Computed values

| formula | symmetry | system | theory | remark | result | experiment |
|---|---|---|---|---|---|---|
| Cr₂TiTe₂Se₂ | Cm, No. 8 | - | PBEsol+DMFT | - | largest long-lived d-shell local moment in the paramagnetic state 3.677 μ_B; max. instantaneous d moment 3.854 μ_B | - |
| AuCuNiSn | Ama2 | - | PET-OMat-S (machine-learned potential) | - | formation enthalpy -0.06 eV atom⁻¹ | - |
| ZnAlGaSe2Te2 | C2 | - | LDA | - | mh* (harmonic average over directions) 0.232 mₑ | - |
| Ag₂InSbSe₄ | Ama2, No. 40 | - | PBEsol | - | mh* (harmonic average over directions) 0.464 mₑ; E − E(I4̄ ordering) -1.039 meV/atom | - |
| In₄Bi | P3̄m1, No. 164 | +3.6% shear strain between [0001] and [11-20] | MACE-MPA-0 (machine-learned potential) | - | strain energy Es 0.370 meV/atom; shear stress component 0.106 GPa | - |
| H₈As₂ClF | F4̄3m, No. 216 | - | r2SCAN | doubtful | mh* (harmonic average over directions) 1.262 mₑ | - |
| KO | Cmce, No. 64 | +1.5% uniaxial strain along [100], other dimensions held | PBEsol | - | mh* (harmonic average over directions) 3.806 mₑ; strain energy Es 0.661 meV/atom; uniaxial stress σ (positive in tension) 1.025 GPa | - |
| Sr₃Cu₂Fe₂O₅S₂ | I4/mmm, No. 139 | +2% biaxial strain in the (001) plane | r2SCAN | - | mean atomic volume 14.8 Å³/atom | - |
| Ni₂Cu₄Al | R3m, No. 160 | -1.6% biaxial strain in the (0001) plane | PBEsol | - | mean atomic volume 11.2 Å³/atom | - |
| MgFe₂O₃ | Immm, No. 71 | - | PBEsol | - | electronic DOS in a window of about ±0.4 eV centered on the Fermi energy 0.453 states/eV per atom; electron spin polarization in an energy window around EF -78.03 %; maximum local spin moment 3.572 μ_B | - |
| Y₂Zr₂O₇ | Fd3̄m, No. 227 | +3.6% uniaxial strain along [001] | HSEsol | - | computed Eg 4.32 eV | - |
| AgCu3 | C2/m | - | HSE06 | - | electronic DOS in a window of about ±0.2 eV centered on the Fermi energy 0.218 states/eV per atom; mean Fermi speed 13.56 10⁵ m/s | - |
| CdBe₇S₅Se₃ | P3m1, No. 156 | - | PBEsol | - | mh* (harmonic average over directions) 0.664 mₑ | - |
| NbRu2CoAl2 | Pmma | - | PBEsol | - | mean atomic volume 13.5 Å³/atom | - |
| Ag₅SbS₄ | C2/m, No. 12 | -2% uniaxial strain along [100] | PBEsol | - | mean atomic volume 19.2 Å³/atom | unstrained Ag5SbS4 (Cmc21): volume 20.80 Å³/atom (diffraction) |
| Li₄UO₅ | I4/m, No. 87 | +2.25% biaxial strain in the (001) plane, other dimensions held | r2SCAN | - | static dielectric constant κ 17.9 | - |
| MgV₃Fe₈ | R3m, No. 160 | - | MACE-MPA-0 (machine-learned potential) | - | single-crystal elastic constant C44 66.08 GPa; Poisson's ratio (Hill) 0.290; longitudinal wave speed cL in a polycrystal 5.972 km/s; transverse acoustic velocity vT in polycrystalline form 3.246 km/s; Debye characteristic temperature from elastic data 464.8 K | - |
| InAlPAs | P3m1, No. 156 | - | PET-OMat-S (machine-learned potential) | - | G_VRH 32.70 GPa; polycrystalline Young's modulus (Hill) 83.33 GPa; single-crystal elastic constant C11 106.5 GPa; single-crystal elastic constant C12 42.75 GPa; single-crystal elastic constant C13 31.74 GPa; single-crystal elastic constant C33 128.6 GPa | - |
| C₃H₃N₇O₃ | P1̄, No. 2 | +1.6% biaxial strain in the (100) plane | LDA | - | mh* (harmonic average over directions) 4.947 mₑ | - |
| Ta2Se3 | P21/m | - | r2SCAN | - | unit-cell parameter a 6.612 angstrom; unit cell dimension b 3.425 angstrom; lattice parameter c 9.271 angstrom; calculated density 9.780 g/cm³; mean nearest-neighbour distance 2.574 angstrom; ∠(a, c) of the conventional cell 104.4 ° | a = 6.495, b = 3.408, c = 9.206 Å (cell quoted from ICSD 42982, on the paper's own axes), density 10.04 g/cm³ (Mo2S3 type, X-ray density, X-ray diffraction) |
| TiTa₂Ge₂ | P4/mbm, No. 127 | +4.5% shear strain between [001] and [100] | WC | - | computed Eg 0.00 eV | - |
| GeSc₂S₄ | Cmme, No. 67 | - | PET-OMAD-S (machine-learned potential) | - | Debye characteristic temperature from elastic data 439.1 K | - |
| HfZrTi₂S₄Se₄ | C2/m, No. 12 | at 4 GPa | r2SCAN+D3(BJ) | - | mean atomic volume 20.4 Å³/atom | - |
| W₂Pt₄Ni₃ | C2/m, No. 12 | - | PBEsol | - | formation enthalpy -0.29 eV atom⁻¹ | - |